{"compound": "Ti4 W1", "space_group": "R-3m, rhombohedral", "method": "DFT (r2SCAN)", "density of states within about 0.2 eV of the Fermi level [states/eV per atom]": 1.175}
{"compound": "BePbSn2Te4", "space_group": "P2/m", "method": "DFT (PBEsol)", "mean distance from the Be site to its 6 nearest neighbours [Å]": 2.838}
{"compound": "Cd1 N1 Sc1 Y2", "space_group": "P4/mmm, tetragonal", "method": "PET-OMAD-S (machine-learned potential)", "volume [Å³/atom]": 20.1}
{"compound": "K2N2Cl", "space_group": "C2/m", "method": "hybrid DFT (HSE06)", "density of states within about 0.4 eV of the Fermi level [states/eV per atom]": 0.337}
{"compound": "Ba1 Y3", "space_group": "P4/mmm, tetragonal", "method": "DFT (PBEsol)", "formation energy [eV/atom]": 0.14}
{"compound": "Mo2 S2 Se4 Ta1", "space_group": "P3m1, trigonal", "method": "HISS+SOC", "density of states within about 0.2 eV of the Fermi level [states/eV per atom]": 0.346}
{"compound": "SnSi3", "space_group": "P-4m2", "method": "DFT (r2SCAN)", "lowest optical phonon at the zone centre (negative if imaginary) [cm⁻¹]": 107.9}
{"compound": "cotunnite hafnium oxide", "space_group": "Pnma, orthorhombic", "system": "-1.2% biaxial strain in the (001) plane", "experiment": "unstrained HfO2 (P21/c): volume = 11.53 Å³/atom (diffraction)", "method": "MS-B86bl", "volume [Å³/atom]": 9.8}
{"compound": "zirconium monogermanide", "space_group": "Cmcm, orthorhombic", "method": "DFT (PBEsol)", "electron-phonon coupling constant λ": 0.199, "electrons' mean free path at 300 K [nm]": 13.07}
{"compound": "P2 Ta1 V1", "space_group": "P-3m1, trigonal", "method": "hybrid DFT (HSE06)", "remark": "without LO-TO splitting", "highest zone-center phonon frequency [cm-1]": 424}
{"compound": "O6 Sb1 Sc1 Zn2", "space_group": "R3, rhombohedral", "system": "+3.6% uniaxial strain along [0001], other dimensions held", "method": "MACE-MPA-0 (machine-learned potential)", "energy relative to the unstrained cell [meV/atom]": 9.034, "uniaxial stress, positive in tension [GPa]": 5.788}
{"compound": "GdPd2In", "space_group": "Fm-3m", "system": "+2% biaxial strain in the (001) plane, other dimensions held", "method": "PET-OMat-S (machine-learned potential)", "lowest optical phonon at the zone centre (negative if imaginary) [cm⁻¹]": 35.41}
{"compound": "Ga1 In1 Y1 Zr1", "space_group": "P4mm, tetragonal", "method": "DFT (PBEsol)", "calculated band gap [eV]": 0.00}
{"compound": "Pb2SnSTeSe", "space_group": "Imm2", "method": "DFT (r2SCAN)", "remark": "without LO-TO splitting", "highest zone-center phonon frequency [cm-1]": 177}
{"compound": "Hg1 Mg1 O2", "space_group": "R-3m, rhombohedral", "system": "-1% uniaxial strain along [1-100]", "method": "DFT (r2SCAN)", "energy relative to the unstrained cell [meV/atom]": 0.678, "uniaxial stress, positive in tension [GPa]": -1.359}
{"compound": "Co1 Ir1 W2", "space_group": "P4/mmm, tetragonal", "method": "DFT (PBEsol)", "phonon-limited resistivity at 300 K [μΩ cm]": 10.4}
{"compound": "Mg3ZnCd", "space_group": "Imm2", "method": "DFT-LDA", "density of states within about 0.2 eV of the Fermi level [states/eV per atom]": 0.315}
{"compound": "B1 Ba2 Br1 O3", "space_group": "P-3m1, trigonal", "method": "DFT (PBEsol)", "calculated band gap [eV]": 3.58}
{"compound": "Nb1 Pd2", "space_group": "Immm, orthorhombic", "system": "at 2 GPa", "method": "hybrid DFT (HSE06)", "volume [Å³/atom]": 15.3}
{"compound": "Be7 Cd1 S5 Se3", "space_group": "P3m1, trigonal", "system": "+1.5% biaxial strain in the (0001) plane", "method": "DFT (PBEsol)", "energy relative to the unstrained cell [meV/atom]": 4.032, "mean in-plane stress, positive in tension [GPa]": 2.574}
{"compound": "Te1 Ti2", "space_group": "P63/mmc, hexagonal", "method": "DFT-LDA", "volume [Å³/atom]": 19.2}
{"compound": "hexagonal chromium disilicide", "experiment": "density = 5 g/cm³ (C40, pycnometry), a = 4.42 Å (γ hP9)", "method": "DFT (r2SCAN)", "density [g/cm³]": 5.172, "mean distance to the nearest neighbour [Å]": 2.452, "lattice constant a [Å]": 4.365, "lattice constant c [Å]": 6.314, "mean distance from the Cr site to its 10 nearest neighbours [Å]": 2.494}
{"compound": "Ga3AlBP5", "space_group": "R3m", "method": "DFT (r2SCAN)", "lowest optical phonon at the zone centre (negative if imaginary) [cm⁻¹]": 65.19}
{"compound": "Co1 K1 O2", "space_group": "P4/nmm, tetragonal", "system": "+2% biaxial strain in the (001) plane, other dimensions held", "method": "DFT (PBEsol)", "remark": "not the ground state; doubtful: the gap is so narrow that the bands may be crossed or inverted", "calculated band gap [eV]": 0.10}
{"compound": "O6 Sb2 Sn1 Sr1", "space_group": "R3, rhombohedral", "system": "+3% uniaxial strain along [0001]", "method": "DFT (PBEsol)", "lattice constant a [Å]": 6.010, "lattice constant c [Å]": 16.72, "density [g/cm³]": 5.199, "mean distance to the nearest neighbour [Å]": 2.060, "shortest distance from O to its first shell of neighbours [Å]": 1.997, "longest distance from O to its first shell of neighbours [Å]": 2.346}
{"compound": "Cd1 Mg2 S1 Te4 Zn2", "space_group": "Cm, monoclinic", "method": "SG4", "mean electron effective mass [m_e]": 0.13}
{"compound": "LaY2In3", "space_group": "P4/mmm", "method": "DFT (PBEsol)", "bulk modulus [GPa]": 60}
{"compound": "TiPd3Zn2", "space_group": "P4/mmm", "method": "hybrid DFT (HSE06)", "net magnetic moment [μB/atom]": 0.14}
{"compound": "Ge2 Se3 Sn2 Te1", "space_group": "Pm, monoclinic", "method": "hybrid DFT (HSE06)", "calculated band gap [eV]": 0.76}
{"compound": "Se1 Te2 Zn3", "space_group": "P3m1, trigonal", "method": "DFT (r2SCAN)", "density [g/cm³]": 5.518, "mean distance to the nearest neighbour [Å]": 2.548, "lattice constant a [Å]": 4.224, "lattice constant c [Å]": 10.33, "mean distance from the Zn site to its 4 nearest neighbours [Å]": 2.587}
{"compound": "Al2 In1 Pd9", "space_group": "Immm, orthorhombic", "method": "DFT (PBEsol)", "transverse speed of sound in a polycrystal [km/s]": 2.182, "elastic Debye temperature [K]": 298.6}
{"compound": "O1-nickel dioxide", "space_group": "P-3m1, trigonal", "method": "PBEsol+DMFT", "largest lasting moment of a d shell in the paramagnet [μB]": 0.000, "largest instantaneous moment of a d shell [μB]": 1.192}